With optB88-vdW, we obtain for Cd_Sn in Sn₂Pt₄LaCa (P-6m2) (on 1 of 8 sublattice sites) (remark: doubtful: it includes the strain energy of another functional's geometry) a substitution energy of 0.16 eV.
With DFT-r2SCAN, we obtain for Ca_Sn⁰ in SnInPd₄Ca₂ (P-3m1) (supercell size: 32 atoms) a mean outward shift of the defect site's first shell of neighbours of 0.116 Å and a largest shift of a host atom of 0.122 Å.
With DFT-PBEsol, we obtain for V_F⁰ (3-fold site) in GaNi₂AgF₈ (Cmmm) (supercell size: 24 atoms) a computed gap between filled and empty levels of 0.000 eV.
With DFT-r2SCAN, we obtain for a (110)-oriented surface of manganese aluminum (Pm-3m) (6.2 Å thick film) a density of states within about 0.2 eV of the Fermi level of 0.578 states/eV per atom, a spin polarisation near the Fermi level of -51.66 % and a largest spin moment on one atom of 3.854 μB.
With BEEF-vdW, we obtain for the (100) surface of Lu2Cu2In (P4/mbm) (10.9 Å film) a work function of 3.50 eV.
Calculations on H_Si in 2H-silicon carbide (on 1 of 24 sublattice sites) with DD-RSH-CAM (remark: doubtful) yield a computed widest gap near the Fermi level of 1.811 eV. When undoped SiC (P63mc) is measured, the band gap is 3.33 eV (optical).
With SevenNet-0 (machine-learned potential), we obtain for a (11-20)-oriented surface of CuBaTeO₆ (P312) (5.1 Å thick film) a surface energy of 0.60 J/m2.
With DFT-PBEsol, we obtain for Br_O (3-fold site) in monoclinic hafnium dioxide (on 1 of 16 sublattice sites) a net spin moment of the cell of 0.970 μB and a largest spin moment on one atom of 0.159 μB.
Calculations on Cr_Ga in cubic gallium(III) nitride (12.5% Cr substitution) with DD-RSH-CAM yield a net spin moment of the cell of 3 μB and a largest spin moment on one atom of 3.160 μB.
Calculations on a neutral Te vacancy (next to 2 Nb and 3 Te) in a sheet of NbGeTe4 (36-atom cell, from the pure elements) with DFT-PBEsol (remark: doubtful: the cells may differ in a second way, such as a distortion that only some of them made, so their differences needn't come from the stated change) yield a defect formation energy of 0.98 eV.
With HSE06+D3, we obtain for a nanosheet of PtLi₂Br₆ (P-31m) (3L) a computed band gap of 2.97 eV.
With DFT (LDA), we obtain for Ga₅AlIn₂Sb₂As₆ (Fmm2) a computed band gap of 0.00 eV.
With r2SCAN+D3(BJ)-ATM, we obtain for P_Al⁰ (site 1 of 2) in Al₂InBP₄ (R3m) (32-atom cell, chemical potentials of the pure elements) a defect formation energy of 3.20 eV.
With DFT-r2SCAN, we obtain for Pt₃CoW₂Ti₂Si₈ (C2/m) a density of 9.644 g/cm³, a mean distance to the nearest neighbour of 2.424 Å, a lattice constant a of 9.696 Å, a lattice constant b of 6.746 Å, a lattice constant c of 8.501 Å and a β of the conventional cell of 124.4 °.
Calculations on a slab model of the (001) surface of TiDyGe (roughly 8 Å in thickness, outermost Dy sites occupied by Er) with DFT-PBEsol yield a mean distance to the nearest neighbour of 2.786 Å, a height between the outermost atoms of 5.138 Å and a distance from a replaced site to the nearest atom of the rest of the film of 2.934 Å.
With DFT-r2SCAN, we obtain for V_Ti⁰ (site 4 of 4) in Ti₃Te₅ (P-1) (supercell size: 32 atoms) a mean outward shift of the defect site's first shell of neighbours of -0.018 Å and a largest shift of a host atom of 0.102 Å.
Calculations on Cl substituting for I in SrFeO6I (P312) (1 in 6) with DFT-HSE06 (remark: not the ground state) yield a computed widest gap near the Fermi level of 2.723 eV, a computed gap between filled and empty levels of 2.723 eV, a net spin moment of the cell of 30 μB and a largest spin moment on one atom of 4.167 μB.
With DFT-r2SCAN, we obtain for Rh_Cu in chalcopyrite copper gallium selenide (on 1 of 8 sublattice sites) a lattice constant a of 5.641 Å, a lattice constant c of 11.06 Å, a mean distance from the doped site to its 4 nearest neighbours of 2.457 Å and a change in volume per atom of 0.807 %.
With DFT-PBEsol, we obtain for Ni_Ag⁰ (site 2 of 2) in Al₄Ag₂Ni (I4mm) (supercell size: 35 atoms) a density of states within about 0.4 eV of the Fermi level of 0.396 states/eV per atom.
Calculations on MnV₂Si₆ (C222) with BEEF-vdW yield a density of states within about 0.4 eV of the Fermi level of 0.411 states/eV per atom, a spin polarisation near the Fermi level of -18.31 % and a largest spin moment on one atom of 0.584 μB.
Calculations on Al₂TaZr₃C₂ (Cm) with DFT-PBEsol yield a density of states within about 0.4 eV of the Fermi level of 0.363 states/eV per atom and an energy of mixing from Ta2AlC and Zr2AlC in the P63/mmc structure of -15.69 meV/atom.
With HISS+SOC, we obtain for a (100)-oriented surface of AgMgBaGe₂ (I-4m2) (6.8 Å thick film) a density of states within about 0.2 eV of the Fermi level of 0.384 states/eV per atom.
With DFT-HSE06, we obtain for AgScBaSe₃ (P2₁/m) a density of 5.605 g/cm³, a mean distance to the nearest neighbour of 2.758 Å, a lattice constant a of 8.345 Å, a lattice constant b of 4.149 Å, a lattice constant c of 9.445 Å and a β of the conventional cell of 107.3 °.
Calculations on Ta substituting for Nb in Rb2NbCl6 (Fm-3m) (1 in 4) with DFT-r2SCAN yield a density of states within about 0.4 eV of the Fermi level of 0.795 states/eV per atom.